DFT results

[TPSS] ZrHf3O8 (P2/m), on the lattice of ZrTi3O8: theoretical min. direct gap = 4.480 eV
[HSE06] TiSnPtSe6 (Cm, monoclinic) (remark: doubtful: the step to a band edge, which was taken from another method's bands, may not hold here): theoretical energy gap = 0.7 eV
[PBE+U] Cs4CdNi3F12 (R-3m, rhombohedral): total magnetic moment per atom = 0.3 μ_B/atom
[MACE-MPA-0 (machine-learned potential)] InAuO (Cmme, orthorhombic), -1.5% biaxial strain in the (001) plane: atomic volume = 22 Å3/atom
[PBEsol] yttrium indium oxide (R3c, rhombohedral): Debye temperature from elastic wave velocities = 425.6 K
[PBEsol] cadmium iodide, two-dimensional structure, +2.25% biaxial strain in its plane: lowest optical phonon frequency at Γ (imaginary shown as negative) = 49.92 1/cm
[PBE+U] Cr3Fe9O16 (Pmm2, orthorhombic): a-axis length = 6.262 Å, unit-cell edge length b = 6.273 Å, lattice parameter c = 8.126 Å
[PBE+D3(BJ)] VS2 (R3m): c-axis unscreened plasma energy = 1.598 eV, ⟨ρλ⟩ (orientational average) = 24.76 10⁻¹⁶ Ω m², basal-plane resistivity scaling figure of merit (ρ0λ) = 18.00 10⁻¹⁶ Ω m², ρλ along the c-axis = 99.74 10⁻¹⁶ Ω m²
[optB88-vdW] TaNbW2 (C2/m, monoclinic), C2/m order with 67% unlike pairs: theoretical energy gap = 0.0 eV
[SevenNet-0 (machine-learned potential)] calcium metavanadate (Fm-3m, cubic), on the lattice of CaTa2O6: polycrystalline shear modulus in the Voigt-Reuss-Hill approximation = 59.50 GPa, polycrystalline Young's modulus (Hill) = 147.9 GPa, c11 = 181.1 GPa, c12 = 53.37 GPa, c44 = 56.75 GPa, Poisson's ratio (Voigt–Reuss–Hill average) = 0.243
[HSEsol] InCuS2 (P3m1, trigonal): theoretical energy gap = 1.2 eV; vs observed: InCuS2 (I-42d): band gap 1.54 eV (direct)
[r2SCAN] fluorite CdF2 (Fm-3m), at 4.5 GPa: atomic volume = 13 Å3/atom; vs observed: CdF2 (Fm-3m) at ambient pressure: volume 13.03 Å³/atom (diffraction)